With hybrid DFT (HSE06), we obtain for Mo2Sn3Te10 (space group C2/m, monoclinic) a calculated band gap of 0.0 eV. With hybrid DFT (HSE06), we obtain for the (010) surface of Cs2BeO2 (space group C2/m) (5.9 Å film) an electron affinity of 0.8 eV. With DFT-PBEsol, we obtain for a (11-20)-oriented surface of BaCdOPo (space group P63mc, hexagonal) (6.7 Å thick) an ionization energy of 4.6 eV. Calculations on arsenic substituting for selenium (As_Se) in MgCd2S2Se (space group Imm2, orthorhombic) (1 of 5 replaced) with r2SCAN+D3(BJ)-ATM yield a net spin moment of the cell of 1 μB and a largest spin moment on one atom of 0.371 μB. With DFT-PBEsol, we obtain for cadmium substituting for gold (Cd_Au) in RbKAuAs (space group Ama2, orthorhombic) (1 of 8 replaced) (remark: doubtful) a substitution energy of 1.0 eV. Calculations on cadmium substituting for gallium (Cd_Ga) (site 2 of 2) in In2Ga3AlAs6 (space group P-4m2, tetragonal) (1 of 6 replaced) with DFT-PBEsol yield a substitution energy of 1.0 eV. With DFT (r2SCAN), we obtain for a (001)-oriented surface of Rh2Zn (space group I4/mmm, tetragonal) (5.5 Å thick) a mean distance to the nearest neighbour of 2.607 Å, a distance between the film's outermost nuclei of 3.502 Å and a shortest distance between two atoms of 2.607 Å. With DFT (LDA), we obtain for a neutral aluminum vacancy defect (Vac_Al) in GaAlNAs (space group P2221, orthorhombic) (32-atom supercell, elemental reference states) (remark: doubtful: it includes the strain energy of another functional's geometry) a formation energy of 2.6 eV. With DFT-PBEsol, we obtain for a (001) slab of InSn2 (approximately 7 Å thick, with Si on the outermost Sn sites) (remark: doubtful) a work function of 4.7 eV. With DFT (LDA), we obtain for ordered Mg2Si0.25Sn0.75 (space group Pm-3m, cubic) a longitudinal speed of sound in a polycrystal of 5.130 km/s, a transverse speed of sound in a polycrystal of 2.974 km/s and an elastic Debye temperature of 341.4 K. Calculations on rhodium substituting for strontium (Rh_Sr) in antiferrodistortive strontium titanium oxide (1 of 8 replaced) with hybrid DFT (HSE06) yield a lattice constant a of 5.496 Å, a lattice constant c of 7.734 Å, a mean distance from the doped site to its 12 nearest neighbours of 2.734 Å and a change in volume per atom of -1.082 %. With DFT (r2SCAN), we obtain for manganese substituting for tin (Mn_Sn) in tetragonal rutile stannic oxide (1 of 8 replaced) a lattice constant a of 4.718 Å, a lattice constant c of 3.163 Å, a mean distance from the doped site to its 6 nearest neighbours of 1.939 Å and a change in volume per atom of -2.921 %. Calculations on zinc substituting for aluminum (Zn_Al) (site 3 of 3) in MnCo3Al2 (space group P-3m1, trigonal) (1 of 12 replaced) with DFT (r2SCAN) (remark: doubtful) yield a density of states within about 0.4 eV of the Fermi level of 0.479 states/eV per atom, a spin polarisation near the Fermi level of 33.87 %, a net spin moment of the cell of 26.11 μB and a largest spin moment on one atom of 3.205 μB. Calculations on phosphorus substituting for tellurium (P_Te) in Rb4HfTe4 (space group I-42m, tetragonal) (1 of 16 replaced) with DFT-PBEsol yield a net spin moment of the cell of 1 μB and a largest spin moment on one atom of 0.359 μB. Calculations on Rh3Mg2Ga (space group P4/mmm, tetragonal) with HSEsol yield a density of states within about 0.4 eV of the Fermi level of 0.279 states/eV per atom. Calculations on TaRhZn2 (space group P4mm, tetragonal) with DFT (r2SCAN) yield a density of states within about 0.4 eV of the Fermi level of 0.412 states/eV per atom. With MS-PBEl, we obtain for cubic strontium nickelate (remark: doubtful) a density of states within about 0.4 eV of the Fermi level of 0.840 states/eV per atom and a largest spin moment on one atom of 0.495 μB. With MS-B86bl, we obtain for Ni6In2N (space group P4/mmm, tetragonal) a density of states within about 0.4 eV of the Fermi level of 0.737 states/eV per atom. Calculations on Cd5Zn2Se7 (space group Cm, monoclinic) with DFT (r2SCAN) yield a lattice constant a of 7.330 Å, a lattice constant b of 4.232 Å and a lattice constant c of 24.53 Å. With hybrid DFT (HSE06), we obtain for Ti4Nb4Zn (space group I4/mmm, tetragonal) a calculated band gap of 0.0 eV. Calculations on Sc2ZrAl6 (space group P6/mmm, hexagonal) with PET-MAD-S 1.6 (machine-learned potential) yield a volume of 18 Å³/atom. Experiment gives Al (Fm-3m) a volume of 16.60 Å³/atom (diffraction). Calculations on aluminium (space group P4132, cubic) with CHGNet 0.3.0 (machine-learned potential) yield a volume of 17 Å³/atom. Calculations on a neutral iron vacancy defect (Vac_Fe) in Hf3Ru4Fe (space group P4/mmm, tetragonal) (32-atom supercell) with DFT (r2SCAN) yield a density of states within about 0.4 eV of the Fermi level of 0.492 states/eV per atom, a spin polarisation near the Fermi level of 8.97 %, a net spin moment of the cell of 12.35 μB and a largest spin moment on one atom of 3.432 μB. Calculations on a (110)-oriented surface of ordered Hg0.5Zn0.5Te (space group I-42d, tetragonal) (11.1 Å thick) with DFT (r2SCAN) yield a calculated smallest direct gap of 1.311 eV. With DFT-PBEsol, we obtain for a (110) slab of IrCu (~8 Å thick ({110} of the parent tetragonal lattice)) a density of states within about 0.2 eV of the Fermi level of 1.107 states/eV per atom. Calculations on a neutral hafnium antisite on the zinc site (Hf_Zn) in HfWZn4 (space group F-43m, cubic) (24-atom supercell) with DFT (r2SCAN) yield a mean outward shift of the defect site's first shell of neighbours of 0.094 Å and a largest shift of a host atom of 0.112 Å. Calculations on a (11-20)-oriented surface of HfTa2NbN4 (space group P3m1, trigonal) (7.5 Å thick) with hybrid DFT (HSE06) yield a work function of 4.1 eV. With optB88-vdW, we obtain for Si8GeCSn6 (space group Cm, monoclinic) (remark: doubtful: it includes the strain energy of another functional's geometry) an energy of mixing from Si4GeSn3 and Si4CSn3 in the P3m1 structure of -3.614 meV/atom. Calculations on the (10-10) surface of hcp Ba (space group P63/mmc) (15.0 Å film) with DFT-PBEsol yield a surface energy of 0.4 J/m2. With DFT-PBEsol, we obtain for Fe7GaAl4 (space group P-3m1, trigonal) an elastic constant C13 of 66.43 GPa, an elastic constant C33 of 294.4 GPa, an elastic constant C44 of 63.98 GPa, a largest spin moment on one atom of 2.184 μB, a Poisson's ratio (Hill average) of 0.291 and a longitudinal speed of sound in a polycrystal of 6.191 km/s. Calculations on USb2O6 (space group C2/m, monoclinic) with HSE06+D3(BJ) yield a calculated smallest direct gap of 2.621 eV and a hole mass (harmonic mean over directions) of 0.797 m_e. Experimentally, Cu2HgSiTe4 (I-42m) has a = 6.092, c = 11.831 Å (tetragonal) and a density of 6.5416 g/cm³ (tetragonal, calculated from X-ray cell). Calculations on stannite Cu2HgSiTe4 (space group I-42m, tetragonal) with hybrid DFT (HSE06) yield a lattice constant a of 6.151 Å, a lattice constant c of 11.92 Å, a density of 6.378 g/cm³, a mean distance to the nearest neighbour of 2.591 Å and a mean distance from Te to its 4 nearest neighbours of 2.642 Å.